Computed values

PBEsol predicts that La5N4Sb (C2/m) (-0.5% biaxial strain in the (010) plane) has a length of lattice vector a of 12.24 Å, a length of lattice vector b of 3.695 Å, a c-axis length of 10.82 Å, a crystallographic density Dx of 6.641 g/cm³, a mean nearest-neighbour distance of 2.540 Å and a min. N–1NN distance of 2.389 Å.
WC predicts that rock-salt ScN (Fm-3m) (-1% biaxial strain in the (001) plane) has a calculated band gap of 0.0 eV. Measurements on unstrained ScN (rock salt, Fm-3m) find a band gap of 1.2 eV (ARPES).
PBEsol gives trigonal MgCdHgSe3 (magnesium cadmium mercury selenide) (P3m1, trigonal) (biaxial ε∥ = -0.8%, (11-20) plane) (remark: doubtful: the gap is so narrow that the bands may be inverted) a reciprocal of the direction-averaged inverse hole effective mass of 0.094 m₀.
PBEsol predicts that a two-dimensional crystal of MoS2 (molybdenum(IV) sulfide) (remark: without LO-TO splitting) has a highest Γ-point phonon frequency of 473 cm-1.
PBE predicts that AuCu2 (I4/mmm) (-0.5% uniaxial strain along [110]) has a calculated band gap of 0.0 eV.
PBEsol gives YScSi2O7 (C2/c) (C2 order with 33% unlike pairs) (remark: doubtful: it includes the strain energy of another functional's geometry) a total energy with respect to the C2 configuration with 100% unlike-atom pairs of 19.50 meV per atom.
r2SCAN gives PtNi2 (I4/mmm) a total magnetic moment per atom of 0.6 μB per atom.
PBEsol predicts that trigonal PbSi3C2Ge2 (P3m1, trigonal) (at 12 GPa) has an average DOS within approximately ±0.2 eV of the Fermi level of 0.179 states/eV per atom.
PBE gives a two-dimensional crystal of MgPbO2 (magnesium lead oxide) (remark: without LO-TO splitting) a highest Γ-point phonon frequency of 552 cm-1.
PBE predicts that CaSnO2S (P4/mmm) (on the lattice of CaTiO2S) has a mean nearest-neighbour distance of 2.213 Å and an average nearest-neighbor distance at the 4-coordinate Sn site of 1.945 Å.
PBE predicts that monoclinic Ta2NbSbO10 (Pm, monoclinic) has a min. Ta–1NN distance of 1.873 Å and a maximum distance from Ta to its first-shell neighbors of 2.260 Å.
WC predicts that Cs2NaFeF6 (Fm-3m) has a largest atomic spin magnetic moment of 4.115 Bohr magnetons.
PET-OMAD-S (machine-learned potential) predicts that hexagonal SiC (carborundum) (P6_3mc, hexagonal) (biaxial ε∥ = -0.8%, (0001) plane) has a volume of 10 Å3/atom. Experimentally, unstrained SiC (51-layer polytype, R3m) has a volume of 10.34 Å³/atom (diffraction).
MACE-MPA-0 (machine-learned potential) gives trigonal Hg3S2Se (P3m1, trigonal) a volume of 28 Å3/atom.
LDA predicts that anatase-type stannic oxide (I4_1/amd, tetragonal) (+2% uniaxial strain parallel to [001]) has a volume of 14 Å3/atom. Experimentally, unstrained SnO2 (P42/mnm) has a volume of 11.92 Å³/atom (diffraction).
PBE predicts that zinc-blende GaSb (F-43m) has an enthalpy of formation of -0.2 eV per atom. Measurements on it find a formation enthalpy of -44 kJ/mol, or -0.228 eV/atom (zincblende, 298 K).